DFT results

[r2SCAN] rutile (TiO2), (100) surface, 9.2 Å film: IP = 8.01 eV; vs measured: TiO2 (P42/mnm): ionisation energy 8.2 eV ((110) face)
[LDA] 2H-WSSe, isolated sheet, 2 layers (remark: doubtful): IP = 4.63 eV
[LAK] NaNO2 (Imm2), (010) surface, 5.4 Å film: IP = 6.79 eV
[r2SCAN] ScInN2 (P4/mmm), (110) surface, 4.6 Å film: IP = 3.86 eV
[HSE06@PBE] ZnSeO4 (P2/c), (001) surface, 4.8 Å film (remark: doubtful: the cells may differ in a second way, such as a distortion that only some of them made, so their differences needn't come from the stated change): IP = 9.65 eV
[r2SCAN] InGaSeTe (R3m), isolated sheet, 3 layers (remark: doubtful): IP = 5.83 eV
[PBE+D3] SnSSe, isolated sheet (remark: doubtful): IP = 6.30 eV
[rev-vdW-DF2] r-BN (R3m), sheet, 1 layer: IP = 5.97 eV
[r2SCAN] TaSiC2 (P3m1), (11-20) surface, 8.0 Å film: IP = 4.23 eV
[HSE06@PBE] Ga2TeSe, isolated sheet (remark: doubtful): IP = 5.87 eV
[r2SCAN] rutile MgF2 (P42/mnm), (101) surface, 5.2 Å film: IP = 8.88 eV
[HSE06+D3(BJ)] Li2ClF (P4/mmm), (110) surface, 7.1 Å film: IP = 8.50 eV
[r2SCAN+D4] Cd3MgZn2O6 (P31m), (10-10) surface, 15.2 Å film: IP = 5.82 eV
[LAK] orthorhombic PbF2, (010) surface, 7.7 Å film: IP = 6.90 eV
[LDA] wurtzite ZnS (P63mc), (11-20) surface, 7.7 Å film: IP = 6.44 eV; vs measured: ZnS (phase not stated): ionisation energy 7.5 eV (photothreshold)
[WC] Zn2SSe (R3m), (11-20) surface, 7.9 Å film: IP = 5.95 eV
[PBE+D3(BJ)] SnO (Pmn21), sheet, 2 layers: IP = 5.13 eV; vs measured: SnO (P4/nmm): ionisation energy 4.65 eV (film, p-type, measured in air, photoelectron spectroscopy in air)
[r2SCAN+D3(BJ)] GaS (R-3m), isolated sheet, 2 layers: IP = 6.21 eV; vs measured: GaS (P63/mmc): ionisation energy 6.5 eV (ultraviolet photoemission in ultrahigh vacuum)
[r2SCAN] W2Se3Te (Pmc21), sheet, 2 layers (remark: doubtful): IP = 5.36 eV
[HSE06] Al2NP (P3m1), (11-20) surface, 6.9 Å film: IP = 5.76 eV
[PBE+D3(BJ)] Hf4PtS8Se2 (Cm), isolated sheet, 1 layer: IP = 5.82 eV
[LDA] Si, (110) surface, 17.4 Å film, hydrogen-capped: IP = 4.75 eV
[HSE06@PBE] Pb6S5Se (C2/m), (100) surface, 12.6 Å film: IP = 4.80 eV
[PBE+D3] GaAlS3 (C2/m), (001) surface, 13.5 Å film: IP = 6.49 eV
[RPBE] C (Fd-3m), (110) surface, 3.8 Å film, hydrogen-capped: IP = 3.94 eV
[r2SCAN] chalcopyrite MgSiAs2, (110) surface, 8.4 Å film: IP = 5.38 eV
[PBEsol] tetragonal SrHfO3, (100) surface, 5.8 Å film: IP = 5.03 eV
[rev-vdW-DF2] PbBrI (R3m), sheet, 1 layer (remark: doubtful): IP = 6.97 eV
[SCAN] InAs, (110) film, about 13 Å thick, with Sb for the outermost As: IP = 4.66 eV
[PBEsol] HfZrO4 (P21), (001) surface, 10.5 Å film: IP = 3.81 eV
[r2SCAN] CdAs (Pbca), (001) surface, 8.2 Å film: IP = 4.73 eV
[r2SCAN] W3Te2S4, isolated sheet: IP = 5.25 eV